First-principles data

DFT-PBEsol run on cobalt rhodite (Fd3̄m, no. 227), +2% biaxial strain in the (001) plane, other dimensions held finished: largest spin moment on one atom = 2.329 μB, energy relative to the unstrained cell = 10.91 meV/atom, mean in-plane stress, positive in tension = 8.285 GPa [experiment: unstrained CoRh2O4 (cubic spinel, Fd-3m): ordered moment = 3.11 μB (for Co, 4 K, neutron powder diffraction)]
DFT (r2SCAN) run on Ba₄TiMn₃O₁₂ (Cmmm, no. 65) finished: largest spin moment on one atom = 2.980 μB
DFT-PBEsol run on ScNiBi (F-43m), on the lattice of ScNiSb finished: largest spin moment on one atom = 0.000 μB, Poisson's ratio (Hill average) = 0.276, longitudinal speed of sound in a polycrystal = 4.916 km/s, transverse speed of sound in a polycrystal = 2.736 km/s, elastic Debye temperature = 344.1 K
PBE+U run on GdPt₂Si (Pnma, no. 62) finished: largest spin moment on one atom = 6.910 μB
DFT-PBE run on CrV₂C₂ (P4/mbm, no. 127) finished: largest spin moment on one atom = 0.000 μB
DFT-PBEsol run on Cs2MnTe2 (Ibam), -4.5% uniaxial strain along [010], other dimensions held finished: largest spin moment on one atom = 4.060 μB, energy relative to the unstrained cell = 10.37 meV/atom, uniaxial stress, positive in tension = -1.744 GPa
PBE+U run on Gd₁₀RuAl₃ (P6₃/mmc, no. 194) finished: largest spin moment on one atom = 7.090 μB
DFT-PBEsol run on Cs4CdNi3F12 (R-3m), +1.2% biaxial strain in the (0001) plane finished: largest spin moment on one atom = 1.673 μB, energy relative to the unstrained cell = 0.846 meV/atom, mean in-plane stress, positive in tension = 0.995 GPa
DFT (r2SCAN) run on ErNi₄Ag (F4̄3m, no. 216) finished: largest spin moment on one atom = 2.856 μB
optB88-vdW run on chromium sulfide bromide (Pmmn, no. 59), spins alternating (110) planes finished: largest spin moment on one atom = 2.913 μB, energy relative to the ferromagnetic start = 45.40 meV per Cr atom [experiment: CrSBr (orthorhombic FeOCl-type, Pmmn): ordered moment = 3.09 μB (for Cr, 1.8 K, neutron powder diffraction)]
PBE+U run on BaCrO₂ (P4/mmm, no. 123) finished: largest spin moment on one atom = 3.468 μB
DFT-PBE run on AgMnAs (P4/nmm, no. 129) finished: largest spin moment on one atom = 3.609 μB
DFT (r2SCAN) run on AgCuCoSn (F4̄3m, no. 216), at 7.5 GPa (remark: doubtful) finished: largest spin moment on one atom = 1.541 μB
HSEsol run on manganese(II) bromide (C2/m, no. 12), -0.8% biaxial strain in the (001) plane finished: largest spin moment on one atom = 4.533 μB [experiment: unstrained MnBr2 (CdI2 type, P-3m1): ordered moment = 5 μB (for Mn)]
DFT (r2SCAN) run on LiCuFeF6 (P42nm) finished: largest spin moment on one atom = 4.270 μB
PBE+U run on GdFe₄Zn₄Al₄ (I4/mmm, no. 139) finished: largest spin moment on one atom = 6.970 μB